1. Nb$_{4}$TiC$_{3}$ (#194), P = 16 GPa: PBEsol+DMFT largest lasting moment of a d shell in the paramagnet 0.313 μB, largest instantaneous moment of a d shell 1.691 μB, mass enhancement of the quasiparticles 1.151
2. HfCl$_{4}$ (#13), biaxially strained by +1% in the (001) plane: PET-MAD-S 1.6+D3(BJ) (machine-learned potential) volume 27.6 Å³ per atom; vs observed: unstrained HfCl4 (P2/c): volume = 27.35 Å³/atom (diffraction)
3. NiAlCl$_{6}$ (#12), +4.5% biaxial strain in (100), no Poisson relaxation: optPBE-vdW magnetic moment 0.12 μB per atom
4. Ca$_{4}$N$_{2}$Se (#63), P = 15 GPa: GGA-PBEsol computed smallest direct gap 1.158 eV
5. WPt$_{7}$ (#225): GGA-PBEsol volume 15.1 Å³ per atom
6. Pt$_{3}$Cu$_{4}$ (#160): PET-OMAD-S (machine-learned potential) (remark: without LO-TO splitting) highest zone-center phonon 251 cm⁻¹
7. Ni3Fe (Pmmn), -1% biaxial strain in the (001) plane: HSE06 hybrid DFT magnetic moment 1.37 μB per atom; vs observed: unstrained Ni3Fe (Pm-3m): saturation moment per atom = 1.183 μB (magnetic induction)
8. RuMoS$_{4}$Cl (#129): HSE06 hybrid DFT density of states within about 0.4 eV of the Fermi level 0.452 states/eV per atom
9. Ba$_{4}$Bi$_{2}$S (#139), P = 3 GPa: GGA-PBEsol (remark: doubtful: two programs disagree under PBEsol) electron effective mass 0.32 electron masses
10. RuCu$_{7}$ (#225): DFT-LDA (remark: doubtful: it includes the strain energy of another functional's geometry) formation energy 0.19 eV per atom
11. C6H10Br2HgN2S4 (P-1), at 1.5 GPa: DD-PBE0 computed smallest direct gap 4.919 eV
12. Zn$_{2}$AlPN$_{4}$ (#82): GGA-PBEsol computed smallest direct gap 3.473 eV
13. BaTl$_{2}$Se$_{2}$O$_{8}$ (#166): SevenNet-0 (machine-learned potential) bulk modulus 12 GPa
14. Y$_{4}$SiPTeSe (#74), C2/m atomic arrangement with 50% mixed pairs: r2SCAN meta-GGA density 5.065 g/cm³, mean distance to the nearest neighbour 2.878 Å, lattice constant a 8.291 Å, lattice constant b 8.350 Å, lattice constant c 11.77 Å
15. LiNbO3-type ZnTiO$_{3}$ (#161), uniaxially strained by +3.6% along [0001]: revTPSS computed smallest direct gap 3.129 eV; vs observed: unstrained ZnTiO3 (R-3): band gap = 3.1 eV
16. SnCd$_{3}$SeTe$_{3}$ (#160): r2SCAN meta-GGA electron effective mass 0.15 electron masses
17. Tc3Si2Te6 (P-31c): MS0 (remark: doubtful: it includes the strain energy of another functional's geometry) formation energy 0.05 eV per atom
18. Nb2C (P-3m1), +3.6% shear strain between [1-100] and [11-20]: HSEsol density of states within about 0.2 eV of the Fermi level 0.218 states/eV per atom, mean Fermi velocity 3.699 10⁵ m/s, energy relative to the unstrained cell 7.616 meV/atom, shear stress 5.233 GPa
19. SiP2O6F2 (P-3): SevenNet-0+D3(BJ) (machine-learned potential) formation energy -2.48 eV per atom
20. CoP$_{2}$O$_{6}$ (#162): B1WC (remark: not the ground state) magnetic moment 0.33 μB per atom
21. ZrRuCoGe (P-43m): PBEsol+DMFT largest lasting moment of a d shell in the paramagnet 0.599 μB, largest instantaneous moment of a d shell 1.476 μB, mass enhancement of the quasiparticles 1.840
22. palmierite-type Sr$_{3}$V$_{2}$O$_{8}$: r2SCAN-L (remark: doubtful) hole mass (harmonic mean over directions) 2.290 m_e
23. NiPdZn$_{10}$ (#44), uniaxially strained by +1.5% along [010]: r2SCAN meta-GGA volume 13.6 Å³ per atom
24. Ag2HgGeSOTe2 (P1), -0.5% biaxial strain in the (001) plane: r2SCAN meta-GGA (remark: doubtful: it relaxed to a cell whose proportions differ from the given one's by over 8%) computed band gap 0.12 eV
25. L10 PtCo (#123): DFT-LDA (remark: not the ground state) density of states within about 0.4 eV of the Fermi level 1.647 states/eV per atom, largest spin moment on one atom 1.281 μB, magnetocrystalline anisotropy (positive for an easy axis) -0.051 meV/atom, magnetocrystalline anisotropy per volume (positive for an easy axis) -0.659 MJ/m³, orbital moment of the most magnetic element 0.043 μB; vs observed: ordered moment = 1.7 μB (for Co, on a powder), magnetic anisotropy constant = 4.9 MJ/m³
26. Pd$_{7}$Cu (#69): PET-OMat-S (machine-learned potential) formation energy -0.03 eV per atom
27. SiH$_{3}$F (#14): HSE06+D3 electron effective mass 1.23 electron masses
28. ordered AlAs$_{0.4}$Sb$_{0.6}$ (#166): GGA-PBEsol density of states within about 0.2 eV of the Fermi level 0.385 states/eV per atom
29. ordered In$_{0.2}$Ga$_{0.8}$As (#8): MACE-MPA-0 (machine-learned potential) formation energy -0.32 eV per atom
30. Li$_{4}$Sr$_{4}$Bi$_{3}$Sb (#107), uniaxially strained by +1.5% along [100]: GLLB-SC computed smallest direct gap 1.707 eV
31. In$_{3}$VO$_{7}$ (#160), biaxially strained by -1% in the (0001) plane: GGA-PBEsol volume 14.6 Å³ per atom
32. CrRu2Ir6 (C2/m): HSE06 hybrid DFT density of states within about 0.2 eV of the Fermi level 0.634 states/eV per atom